Calculated properties

LDA gives MgGeO2 (P4mm) (remark: doubtful; without LO-TO splitting) a highest-frequency Γ mode without LO–TO splitting of 656 cm⁻¹.

vdW-DF-C09 predicts that nickel bromide (NiBr2) (R-3m, #166) (+1.6% biaxial strain parallel to (0001)) (remark: doubtful: differences from other cells or methods may come from unequal k-meshes, smearings or other settings; without LO-TO splitting) has a highest-frequency Γ mode without LO–TO splitting of 198 cm⁻¹.

LDA gives Pd6TlBBi (P-6, #174) a density of electronic states g(E) within roughly 0.2 eV on either side of the Fermi level of 0.365 states/eV per atom.

GLLB-SC gives AlGaO3 (R-3, #148) (+3% biaxial strain parallel to (0001)) a me* of 0.35 m₀.

In experiments on unstrained CoSi2 (Fm-3m), the volume is 12.87 Å³/atom (diffraction). GFN1-xTB (tight binding) predicts that fluorite-type cobalt disilicide (-0.8% biaxial strain parallel to (110)) has an atomic volume of 13.6 Å³ per atom.

Tersoff (force field) gives GeSi4 (R3m, #160) (uniaxial strain ∥ [11-20]: -1.5%) an elastic strain energy of 2.039 meV/atom and a longitudinal stress in uniaxial tension (+) or compression (−) of -2.100 GPa.

PBE+D3(BJ) predicts that NbPBr (P-6m2) (+1.5% biaxial strain in the (0001) plane, other dimensions held) (remark: doubtful) has a density of electronic states g(E) within roughly 0.2 eV on either side of the Fermi level of 0.429 states/eV per atom.

GGA-PBEsol predicts that Sc2InBN4 (P4/mmm, #123) has a density of electronic states g(E) within roughly 0.2 eV on either side of the Fermi level of 0.113 states/eV per atom, a Hill-averaged shear modulus GH of 82.09 GPa, a VRH Young's modulus of 200.0 GPa, an elastic stiffness c11 of 261.1 GPa, an elastic stiffness c12 of 32.95 GPa and an elastic stiffness c13 of 57.81 GPa.

PET-OMat-S (machine-learned potential) predicts that MnFeTiO5 (Cm, #8) has an atomic volume of 11.9 Å³ per atom.

GGA-PBE predicts that CoAuSe4 (P21/c) has a minimum first-shell distance around Au of 2.596 Å and a longest Au–neighbour distance in the first coordination sphere of 2.983 Å.

GGA-PBE gives W2MnFe (P4/mmm, #123) (same cell size and shape as V2MnFe) an average nearest-neighbor distance of 2.486 Å and an average distance from the W site to its 8 nearest neighbors of 2.487 Å.

In experiments on CdS (P63mc), the volume is 25.12 Å³/atom (diffraction). GGA-PBEsol gives wurtzite CdS (P63mc) an atomic volume of 24.7 Å³ per atom.

HSE predicts that TaWCN (Pmm2, #25) (same cell size and shape as TaNbCN) has a calculated electronic band gap of 0.00 eV.

As measured, Al4C3 (R-3m) has a formation enthalpy of -215.8 kJ/mol, or -0.3195 eV/atom (298 K). AM05 predicts that rhombohedral Al4C3 (R-3m) has an E_form of -0.02 eV per atom.

PET-MAD-S 1.6 (machine-learned potential) gives HfZr5N6 (P-6m2, #187) (+2.4% biaxial strain parallel to (10-10)) an elastic strain energy of 23.00 meV/atom and an average in-plane stress (σxx + σyy)/2 (tensile > 0) of 12.32 GPa.

HSE predicts that C40 tungsten disilicide (-2.4% biaxial strain parallel to (0001)) has a calculated min. direct gap of 1.151 eV.

GGA-PBEsol gives InAlN2 (Cm, #8) (-0.8% biaxial strain parallel to (001)) a longest Al–neighbour distance in the first coordination sphere of 1.986 Å and a perpendicular strain ε⊥ along the (001) normal of 0.669 %.

GFN1-xTB (tight binding) predicts that Ge5C3 (P3m1, #156) has an atomic volume of 16.0 Å³ per atom.

LDA gives Fe4Ni (Fmmm, #69) a unit cell dimension a of 2.808 Å, a cell length b of 3.836 Å, a lattice constant c of 19.23 Å, a mass density of 9.044 g cm⁻³, an average nearest-neighbor distance of 2.375 Å and a minimum first-shell distance around Ni of 2.374 Å.

When unstrained ZnSe (F-43m) is measured, the volume is 22.55 Å³/atom (diffraction). RPBE predicts that zinc-blende ZnSe (F-43m) (+2% uniaxial strain along [111]) has an atomic volume of 24.8 Å³ per atom.

GGA-PBE gives WGeSi (C2/m, #12) (remark: doubtful: it includes the strain energy of another functional's geometry) an E_form of -0.11 eV per atom.

LAK gives Sc2AlN3 (Immm) (on the lattice of Sc2GaN3) a me* of 0.38 m₀.

GGA-PBE gives RbTl2Bi (Fm-3m) (on the lattice of KTl2Bi) a wavenumber of the lowest-lying optical phonon at the Brillouin zone centre (negative if imaginary) of 56.45 cm⁻¹.

PET-OMAD-S (machine-learned potential) gives Li2AgAl (F-43m) (on the lattice of Li2AgIn) a Hill-averaged shear modulus GH of 19.87 GPa, a VRH Young's modulus of 49.13 GPa, an elastic stiffness c11 of 42.42 GPa, an elastic stiffness c12 of 25.43 GPa, an elastic stiffness c44 of 34.67 GPa and a Poisson's ratio (Voigt–Reuss–Hill average) of 0.237.

LDA gives cubic gallium antimonide (+2.4% biaxial strain parallel to (110)) an elastic strain energy of 10.60 meV/atom and an average in-plane stress (σxx + σyy)/2 (tensile > 0) of 2.601 GPa.

AM05 gives Ti3N2O3 (Cmc2_1, #36) (+2.4% biaxial strain parallel to (001)) a me* of 1.65 m₀.

PET-OMat-S (machine-learned potential) predicts that K2MoCl3Br3 (R3m, #160) has a wavenumber of the lowest-lying optical phonon at the Brillouin zone centre (negative if imaginary) of -33.49 cm⁻¹.

revPBE predicts that an ultrathin sheet of ReSSe has a density of electronic states g(E) within roughly 0.2 eV on either side of the Fermi level of 0.914 states/eV per atom and an in-plane ⟨Y2D⟩ of 55.76 N/m.

GGA-PBE predicts that Mn6IrPd (P-6m2, #187) (remark: doubtful) has an E_form of -0.07 eV per atom.

SevenNet-l3i5 (machine-learned potential) predicts that HfTi3O8 (Cmmm, #65) (+1% biaxial strain parallel to (001)) has an atomic volume of 11.3 Å³ per atom.

MACE-MPA-0 (machine-learned potential) gives ScGa3B4O12 (R32, #155) (remark: without LO-TO splitting) a highest-frequency Γ mode without LO–TO splitting of 1276 cm⁻¹.

PBE+U gives K3NiV2O8 (P-3m1) a calculated lowest unoccupied minus highest occupied band energy on the Brillouin-zone sampling grid (can exceed the band gap, 0 if smaller than 0.1 eV) of 0.00 eV.